At the DFT (LDA) level, Li2TaNbO6 (R-3) (+0.8% uniaxial strain along [0001]) shows a mean transverse strain of -0.255 %. At the r2SCAN+D3(BJ) level, TaNb2VO10 (Pm) shows a volume of 11.9 Å³/atom. According to rVV10, FeC₂N₂S₂ (P-1) (+0.8% biaxial strain in the (001) plane) has a longest distance from C to its first shell of neighbours of 1.176 Å and a strain normal to the (001) plane of -0.552 %. At the DFT-PBEsol level, α-sodium metaaluminate (remark: doubtful) shows a hole mass (harmonic mean over directions) of 2.176 m_e. According to GLLB-SC, MgCdS₂ (R3m) has a calculated band gap of 3.63 eV. At the DFT-PBE level, RuMnGa₂ (P4/mmm) (at 6 GPa) shows a lattice constant a of 2.997 Å, a lattice constant c of 5.936 Å, a density of 9.203 g/cm³, a mean distance to the nearest neighbour of 2.577 Å and a mean distance from the Mn site to its 8 nearest neighbours of 2.607 Å. At the SevenNet-l3i5+D3(BJ) (machine-learned potential) level, Hf₂SnGeO₈ (Immm) shows a lowest optical phonon at the zone centre (negative if imaginary) of 67.25 cm⁻¹. At the SevenNet-0 (machine-learned potential) level, Bi2GaInS6 (P-6m2) (-1.5% uniaxial strain along [0001]) shows an energy relative to the unstrained cell of 0.880 meV/atom and a uniaxial stress, positive in tension of -0.735 GPa. According to DFT-PBEsol, Ba₂ZrTiO₆ (Amm2) (+3% biaxial strain in the (001) plane) (remark: doubtful) has a hole mass (harmonic mean over directions) of 1.300 m_e and an energy relative to the unstrained cell of 22.52 meV/atom. According to DFT-HSE06, rock-salt CsBr (Fm-3m) has a calculated smallest direct gap of 5.497 eV. In the lab, CsBr (Pm-3m) shows a band gap of 7.3 eV. According to DFT-PBEsol, TiVO₄ (P-42₁m) (+1% uniaxial strain along [110]) has a magnetic moment of 0.17 μB/atom. At the DFT-PBE level, ScGaN₂ (P3m1) (on the lattice of InGaN2) shows a lowest optical phonon at the zone centre (negative if imaginary) of 138.3 cm⁻¹.